DFT results

| crystal | symmetry | system | functional | remark | result | expt. |
|---|---|---|---|---|---|---|
| TlAgSe2 | P-31m | - | BEEF-vdW | - | unit-cell parameter a 10.557 Å; c-axis lattice parameter 7.639 Å | a = 9.7, c = 8.25 Å (298 K) |
| NaCl-type strontia | - | - | SCAN | - | volume per atom 17 A^3/atom | volume = 17.19 Å³/atom (298 K, diffraction) |
| zinc-blende cadmium telluride | F-43m, cubic | r2SCAN+rVV10 optimized structure | an optimally tuned hybrid with spin-orbit coupling | - | calculated minimum vertical gap between the valence and conduction bands 1.61 eV | band gap = 1.5 eV (bulk) |
| orthorhombic antimony selenoiodide | Pnma, orthorhombic | - | revPBE+D3 | the highest polar mode's | zone-center TO phonon frequency 206 cm^-1 | - |
| CeIr2 | Fd-3m | - | rev-vdW-DF2 | - | unit-cell parameter a 7.585 Å | a = 7.571 Å (C15 Cu2Mg type) |
| monoclinic In2Li2SiSe6 | Cc, monoclinic | - | r2SCAN0 | - | calculated bandgap energy 3.5 eV | band gap = 2.54 eV (powder) |
| CsCl-type cesium bromide | - | - | r2SCAN+rVV10 | - | formation enthalpy -2.1 eV atom⁻¹ | formation enthalpy = -405.8 kJ/mol, or -2.103 eV/atom (298.15 K, evaluated thermochemical data) |
| GdScO3 | Pnma | - | BEEF-vdW | - | volume per atom 13 A^3/atom | volume = 12.47 Å³/atom (diffraction) |
| monoclinic Hg3Se2Br2 | C2/m, monoclinic | - | PBE0 | - | calculated bandgap energy 3.2 eV | band gap = 2.22 eV (direct) |
| Sm4GaSbS9 | Aea2 | - | optB88-vdW | - | unit-cell parameter a 13.731 Å; unit-cell edge length b 14.076 Å; c-axis lattice parameter 14.289 Å | a = 13.64, b = 13.983, c = 14.166 Å (293 K, diffraction, on the paper's own axes) |
| orthorhombic ZnYCsSe3 | Cmcm, orthorhombic | - | vdW-DF-cx | - | calculated minimum vertical gap between the valence and conduction bands 2.10 eV | band gap = 2.29 eV ((001) face, optical) |
| trigonal Bi2Ba3TeO9 | P-3c1, trigonal | - | B3LYP | - | calculated bandgap energy 3.7 eV | - |
| grossular (Al2Ca3Si3O12) | - | - | HSE06+D3 | - | formation enthalpy -3.3 eV atom⁻¹ | formation enthalpy = -6632.9 kJ/mol (grossular, 298 K, assessed for consistency with phase equilibria) |
| Cu3Au-type Cu3Pd | - | - | revPBE | - | formation enthalpy -0.1 eV atom⁻¹ | - |
| K3Ta2AsS11 | Cc | - | optB86b-vdW | - | unit-cell parameter a 14.310 Å; unit-cell edge length b 12.387 Å; c-axis lattice parameter 9.451 Å; β angle 100.13 ° | - |
| olivine lithium nickel phosphate | - | - | HSE06 | the highest polar mode's | zone-center TO phonon frequency 1159 cm^-1 | - |
| marcasite-type FeSe2 | Pnnm | - | RPBE | - | m_spin(Fe) 0.00 Bohr magnetons | - |
| La2Ti2O7 | P21 | - | optB86b-vdW | - | volume per atom 13 A^3/atom | volume = 12.65 Å³/atom (diffraction) |
| LuAu2 | I4/mmm | - | r²SCAN | - | volume per atom 20 A^3/atom | - |
| tetragonal Cr5Si3 | I4/mcm, tetragonal | - | r²SCAN | - | volume per atom 12 A^3/atom | volume = 12.18 Å³/atom (diffraction) |
| rock-salt ZrC | Fm-3m | - | optB86b-vdW | - | volume per atom 13 A^3/atom | volume = 12.98 Å³/atom (298 K, diffraction) |
| orthorhombic NbSbO4 | Pna21, orthorhombic | - | r2SCAN+rVV10 | - | total (electronic + ionic) dielectric constant 63 | - |
| CoSb2O6 | P42/mnm | - | HSE06, corrected for spin-orbit coupling | - | formation enthalpy -1.5 eV atom⁻¹ | - |
| monoclinic MnCuO2 | C2/m, monoclinic | after r2SCAN+U structural relaxation | RPA | Reuss's bound; only a stand-in for this quantity | bulk modulus 115 GPa | bulk modulus = 116 GPa (monoclinic distorted delafossite, powder, synchrotron XRD in diamond anvil cell) |